Computed values

Within rSCAN, beta-CsSiH3 is found to have a cell volume per atom of 21 Å^3/atom.

In the lab, SbO2 (Pna21) shows a band gap of 3.26 eV (powder, UV-vis absorption at room temperature). Within PBEsol+D3(BJ), monoclinic antimony(III,V) oxide (C2/m) is found to have a calculated minimum vertical band gap of 2.207 eV.

Within optB88-vdW, hexagonal Y3PtAl3Sn2 (P-62m) is found to have a cell volume per atom of 22 Å^3/atom.

Within r2SCAN+D3(BJ)-ATM, tetragonal CuY2ScN (P4/mmm) is found to have an E_form of -0.9 eV atom⁻¹.

Within GGA-PBEsol, Ca2PdNiZn (Imm2) (+3% biaxial strain in the (001) plane) is found to have a cell volume per atom of 20 Å^3/atom.

orthorhombic RuRhAl (Cmcm) (on the lattice of RuCoAl) was studied in r²SCAN, where its lowest zone-centre optic mode frequency (negative when imaginary) equals -110.0 cm-1.

Within HSE, monoclinic NaGaSTe (Cc) (remark: without LO-TO splitting) is found to have a highest Γ-point phonon frequency of 358 cm-1.

Within HSE, triclinic Zr3CuAu2Ga3Sn3 (P-1) (-3% biaxial strain in the (010) plane, other dimensions held) is found to have a calculated band gap of 0.0 eV.

Within SevenNet-0 (machine-learned potential), rhombohedral LuRhH6 (R-3m) is found to have a Hill-averaged shear modulus G_H of 24.83 GPa, a polycrystalline Young's modulus (Hill) of 68.17 GPa, an elastic modulus C11 of 118.5 GPa, an elastic modulus C12 of 69.53 GPa, an elastic modulus C13 of 64.53 GPa and an elastic modulus C33 of 182.7 GPa.

Within GGA-PBEsol, Ba2LaAuO6 (Fm-3m) is found to have a static relative permittivity of 27.

tetragonal Sn8PbSi (I-4) was studied in DFT-LDA, where its bulk modulus B equals 48 GPa.

trigonal Y2ZnAl3 (P3m1) was studied in r2SCAN+SOC, where its E_form equals -0.5 eV atom⁻¹.